r2SCAN meta-GGA run on rhombohedral MnTcO₃ (R-3) finished: highest magnetic moment on any atom = 3.93 Bohr magnetons, volume magnetization μ0M = 0.42 T, ferromagnetic stabilization energy relative to the lowest competing magnetic order = -73 meV per magnetic atom
r2SCAN meta-GGA run on GdThPd2 (Amm2) finished: highest magnetic moment on any atom = 7.13 Bohr magnetons, volume magnetization μ0M = 0.92 T, unsigned degree of spin polarisation at EF = 4 %, ferromagnetic stabilization energy relative to the lowest competing magnetic order = 7 meV per magnetic atom
r2SCAN meta-GGA run on orthorhombic GdHf₂O₅F (Imm2) finished: highest magnetic moment on any atom = 6.84 Bohr magnetons, volume magnetization μ0M = 0.00 T, ferromagnetic stabilization energy relative to the lowest competing magnetic order = -1 meV per magnetic atom
r2SCAN+U run on monoclinic NaFeIO₆ (C2) finished: highest magnetic moment on any atom = 3.40 Bohr magnetons, volume magnetization μ0M = 0.00 T, ferromagnetic stabilization energy relative to the lowest competing magnetic order = -2 meV per magnetic atom
DFT (PBE) run on tetragonal Fe₃B (I-42m) finished: highest magnetic moment on any atom = 1.98 Bohr magnetons, volume magnetization μ0M = 1.69 T, unsigned degree of spin polarisation at EF = 0.0 %, ferromagnetic stabilization energy relative to the lowest competing magnetic order = 56 meV per magnetic atom [experiment: Fe3B (phase not stated): saturation magnetisation = 1.608 T]
DFT (PBE) run on orthorhombic SrCrHO₂ (C222₁) finished: highest magnetic moment on any atom = 1.81 Bohr magnetons, volume magnetization μ0M = 0.00 T, ferromagnetic stabilization energy relative to the lowest competing magnetic order = -278 meV per magnetic atom
r2SCAN meta-GGA run on tetragonal BaScSb (P4/nmm) finished: highest magnetic moment on any atom = 0.78 Bohr magnetons, volume magnetization μ0M = 0.23 T, unsigned degree of spin polarisation at EF = 70 %, ferromagnetic stabilization energy relative to the lowest competing magnetic order = 11 meV per magnetic atom
DFT (PBE) run on alpha-Fe2O3 (R-3c) finished: highest magnetic moment on any atom = 3.32 Bohr magnetons, volume magnetization μ0M = 0.00 T, ferromagnetic stabilization energy relative to the lowest competing magnetic order = -222 meV per magnetic atom [experiment: ordered moment = 5 μB (α, corundum, for Fe, approximate, neutron diffraction), saturation magnetisation = 0.00314 T (hematite (α), approximate, weak ferromagnetism)]
r2SCAN+U run on tetragonal MnFe₂O₄ (I-42d) finished: highest magnetic moment on any atom = 4.01 Bohr magnetons, volume magnetization μ0M = 0.00 T, ferromagnetic stabilization energy relative to the lowest competing magnetic order = -258 meV per magnetic atom [experiment: MnFe2O4 (Fd-3m): saturation magnetisation = 0.515 T (298 K); MnFe2O4 (spinel, Fd-3m): ordered moment = 4.6 μB (powder, for Mn, 4.2 K, mean over tetrahedral A site, about 81% Mn, rest Fe, neutron diffraction)]
r2SCAN meta-GGA run on tetragonal Rb₂Mn₂OSe₂ (I4/mmm) finished: highest magnetic moment on any atom = 4.09 Bohr magnetons, volume magnetization μ0M = 0.00 T, ferromagnetic stabilization energy relative to the lowest competing magnetic order = -85 meV per magnetic atom
r2SCAN meta-GGA run on Cs2NaCoAs2 (C2/m) finished: highest magnetic moment on any atom = 2.12 Bohr magnetons, volume magnetization μ0M = 0.00 T, ferromagnetic stabilization energy relative to the lowest competing magnetic order = -119 meV per magnetic atom
DFT (PBE) run on cubic MnF₃ (Pm-3m) finished: highest magnetic moment on any atom = 3.33 Bohr magnetons, volume magnetization μ0M = 0.81 T, unsigned degree of spin polarisation at EF = 100 %, ferromagnetic stabilization energy relative to the lowest competing magnetic order = 68 meV per magnetic atom [experiment: MnF3 (monoclinic, C2/c): ordered moment = 4 μB (for Mn, 4.2 K)]
r2SCAN meta-GGA run on tetragonal GdAg₂Hg₄ (I4/mmm) finished: highest magnetic moment on any atom = 7.14 Bohr magnetons, volume magnetization μ0M = 0.00 T, unsigned degree of spin polarisation at EF = 0.0 %, ferromagnetic stabilization energy relative to the lowest competing magnetic order = -7 meV per magnetic atom
PBE+U run on tetragonal CsFeO₂ (P4₁2₁2) finished: highest magnetic moment on any atom = 3.56 Bohr magnetons, volume magnetization μ0M = 0.00 T, ferromagnetic stabilization energy relative to the lowest competing magnetic order = -404 meV per magnetic atom [experiment: CsFeO2 (Pbca): ordered moment = 3.9 μB (for Fe, neutron powder diffraction)]
r2SCAN+U run on tetragonal CrF₂ (P4₂/mmc) finished: highest magnetic moment on any atom = 2.90 Bohr magnetons, volume magnetization μ0M = 0.00 T, ferromagnetic stabilization energy relative to the lowest competing magnetic order = -134 meV per magnetic atom [experiment: CrF2 (distorted rutile, P21/c): ordered moment = 4 μB (for Cr)]
DFT (PBE) run on tetragonal YScAs (I4/mmm) finished: highest magnetic moment on any atom = 0.31 Bohr magnetons, volume magnetization μ0M = 0.09 T, unsigned degree of spin polarisation at EF = 8 %, ferromagnetic stabilization energy relative to the lowest competing magnetic order = 0.9 meV per magnetic atom
r2SCAN+U run on rhombohedral MoO(OH) (R3m) finished: highest magnetic moment on any atom = 1.76 Bohr magnetons, volume magnetization μ0M = 0.00 T, ferromagnetic stabilization energy relative to the lowest competing magnetic order = -27 meV per magnetic atom
r2SCAN meta-GGA run on tetragonal K₂CuF₅ (P4/mmm) finished: highest magnetic moment on any atom = 1.14 Bohr magnetons, volume magnetization μ0M = 0.00 T, ferromagnetic stabilization energy relative to the lowest competing magnetic order = -185 meV per magnetic atom
r2SCAN meta-GGA run on BaCaAu2Ge2 (P-3m1) finished: highest magnetic moment on any atom = 0.12 Bohr magnetons, volume magnetization μ0M = 0.07 T, unsigned degree of spin polarisation at EF = 2 %, ferromagnetic stabilization energy relative to the lowest competing magnetic order = 15 meV per magnetic atom
r2SCAN meta-GGA run on monoclinic Cu₂Cd₃Ni₂O₈ (C2/m) finished: highest magnetic moment on any atom = 1.63 Bohr magnetons, volume magnetization μ0M = 0.00 T, ferromagnetic stabilization energy relative to the lowest competing magnetic order = -3 meV per magnetic atom
r2SCAN+U run on tetragonal ordered Ba₀.₅Sr₁.₅NbMoO₆ (P-4) finished: highest magnetic moment on any atom = 1.60 Bohr magnetons, volume magnetization μ0M = 0.00 T, ferromagnetic stabilization energy relative to the lowest competing magnetic order = -66 meV per magnetic atom
r2SCAN meta-GGA run on cubic UPtAs (F-43m) finished: highest magnetic moment on any atom = 2.30 Bohr magnetons, volume magnetization μ0M = 0.00 T, unsigned degree of spin polarisation at EF = 0.0 %, ferromagnetic stabilization energy relative to the lowest competing magnetic order = -140.7 meV per magnetic atom
r2SCAN+U run on monoclinic ZnVP₂O₇ (P2₁/c) finished: highest magnetic moment on any atom = 2.27 Bohr magnetons, volume magnetization μ0M = 0.00 T, ferromagnetic stabilization energy relative to the lowest competing magnetic order = -4 meV per magnetic atom
r2SCAN+U run on monoclinic Mn₂Nb₂O₉ (C2/m) finished: highest magnetic moment on any atom = 2.57 Bohr magnetons, volume magnetization μ0M = 0.00 T, ferromagnetic stabilization energy relative to the lowest competing magnetic order = -1 meV per magnetic atom